Crystal, Symmetry, Case, Theory, Remark, Result, experiment
Y2Pd2In, P4/mbm, "Ni substituting for Pd, 1 in 12", optPBE-vdW, doubtful: it includes the strain energy of another functional's geometry, energy of substitution 0.90 eV, -
MnPbZnMgO₆, R3, -, PET-OMat-S+D3(BJ) (machine-learned potential), -, G_Hill 68.65 GPa; Young's modulus (Voigt–Reuss–Hill average) 179.5 GPa; elastic constant C11 264.9 GPa; elastic constant C12 126.5 GPa; elastic constant C13 102.0 GPa; elastic constant C33 218.0 GPa, -
MgO₂ (110) surface, Pa-3, slab thickness = 3.4 Å, r2SCAN+D3(BJ)-ATM, -, theoretical VBM–CBM gap 3.65 eV, "MgO2 (Pa-3): optical gap 4.41 eV (nanostructure, UV-Vis absorption)"
L12 Ni₃Pt, -, -, SOGGA11, -, electronic density of states near the Fermi level (within about 0.4 eV) 1.605 states/eV per atom; spin polarisation of the electronic states near the Fermi level -45.18 %; largest local spin magnetic moment μ_spin 0.675 Bohr magnetons, -
AlAuNb (11-20) surface, P6₃/mmc, slab thickness = 4.4 Å, r²SCAN, -, avg. NN distance rNN 2.804 Å; extent of the slab's atomic coordinates along the surface normal 2.684 Å; minimum distance between any two atoms 2.786 Å, -
NaH₂I, P2₁/m, -, LDA, -, lowest q = 0 optical phonon frequency ν_opt (minus sign if imaginary) -132.4 cm⁻¹, -
HgTe, F-43m, "Sb substituting for Hg, 25% Sb", r2SCAN-L, doubtful, extinction coefficient at 589 nm 1.698; index of refraction at 193 nm 1.224, -
Sn₃ZrS₇Se, P3m1, "neutral V_Sn center (site 2 of 3), 36-atom supercell", DD-RSH-CAM, -, theoretical electronic gap between occupied and empty levels 0.800 eV, -
Cs2PdI2Cl4, I4/mmm, -, HSE06, -, theoretical widest gap in the density of states around EF 1.674 eV; theoretical electronic gap between occupied and empty levels 1.674 eV, -
MnRb₂F₅, P4/mmm, -, r²SCAN, -, largest local spin magnetic moment μ_spin 3.409 Bohr magnetons, "ordered moment 3.3 μB (for Mn, give or take 0.1, by neutron diffraction, on a powder)"
Ru₆ZrHf₅, Cmmm, "neutral V_Hf center (site 1 of 3), 36-atom supercell", HISS, -, electronic density of states near the Fermi level (within about 0.4 eV) 0.198 states/eV per atom, -
AgAu₅Sb, P4/mmm, "neutral V_Sb center, 28-atom supercell", r²SCAN, -, mean outward displacement of first-shell atoms from the defect site -0.108 Å; max. displacement of host atoms 0.110 Å, -
B₃NPAs (010) surface, Cm, slab thickness = 8.9 Å, GGA-PBEsol, -, ionisation energy 5.44 eV, -
NbHf₃C₂Si₂ (11-20) surface, P3m1, slab thickness = 8.0 Å, HSE06, -, work function Φ 3.43 eV, -
Sr5PtAg2, C2/c, -, HSE06, -, electronic density of states near the Fermi level (within about 0.4 eV) 0.517 states/eV per atom, -
LaSrAsS (11-20) surface, R3m, slab thickness = 8.6 Å, SCAN, doubtful: it includes the strain energy of another functional's geometry, surface energy per unit area 0.97 J/m^2, -
half-Heusler NiTiGe (110) surface, -, slab thickness = 7.9 Å, r2SCAN+rVV10, -, E_vac − E_CBM 4.12 eV, -
Ga₂Ni₂YMg (11-20) surface, P-3m1, slab thickness = 4.2 Å, r²SCAN, -, avg. NN distance rNN 2.446 Å; extent of the slab's atomic coordinates along the surface normal 2.732 Å; minimum distance between any two atoms 2.324 Å, -
HfSbTe (100) surface, Immm, slab thickness = 9.6 Å, SevenNet-0 (machine-learned potential), -, surface energy per unit area 0.93 J/m^2, -
K2NaGa3Te6, C2/m, -, OFR2, doubtful: it includes the strain energy of another functional's geometry, formation enthalpy -0.52 eV/atom, -
Hf₂O, -, "(001) surface slab, roughly 8 angstroms thick", r²SCAN, -, work function Φ 3.34 eV, -
SnNi₂Zr (10-10) surface, P6₃/mmc, slab thickness = 7.3 Å, PET-OMat-S (machine-learned potential), -, surface energy per unit area 1.86 J/m^2, -
GaCrMg₁₄, P-6m2, "neutral Cr_Mg center (next to 1 Cr, 1 Ga and 10 Mg), 32-atom host supercell, chemical potentials taken from the elemental phases", GGA-PBEsol, -, formation enthalpy 1.50 eV, -
MnMgC₂O₆, R-3, -, PBEsol+U, -, largest local spin magnetic moment μ_spin 4.663 Bohr magnetons, -
SnAuAg₄, C2/m, -, r²SCAN, -, electronic density of states near the Fermi level (within about 0.4 eV) 0.269 states/eV per atom; ΔH_mix relative to Ag₅Sn (C2/m) and Au₅Sn (C2/m) -29.13 meV/atom, -
AgLaOSe, P4/nmm, "neutral V_Se center, 32-atom host supercell, chemical potentials taken from the elemental phases", PET-OMat-S (machine-learned potential), -, formation enthalpy 1.99 eV, -
GaAu₂MgBa (100) surface, I-4m2, slab thickness = 4.4 Å, PET-MAD-S 1.6 (machine-learned potential), -, surface energy per unit area 0.79 J/m^2, -
PtPd3In4, R3, "Co substituting for Pd, 1 in 12", r²SCAN, -, energy of substitution 1.63 eV, -
CoNi3, P-6m2, "(11-20) surface, 4.9 Å film", HSE06, doubtful: it includes the strain energy of another functional's geometry, surface energy per unit area 1.63 J/m^2, -
ordered HfS₀.₅Te₁.₅, C2/m, "two-dimensional (2D) nanosheet, 1L", r2SCAN+D3(BJ), doubtful: the gap is so narrow that the bands may be crossed or inverted, theoretical direct band gap 0.065 eV, -
Ni₈P, I4/mmm, -, WC, -, electronic density of states near the Fermi level (within about 0.2 eV) 1.232 states/eV per atom; spin polarisation of the electronic states near the Fermi level -43.49 %; largest local spin magnetic moment μ_spin 0.340 Bohr magnetons, -
antiperovskite AuRb₃O, -, "Se_O center, site fraction 1/7", HSE06, -, energy of substitution 0.08 eV, -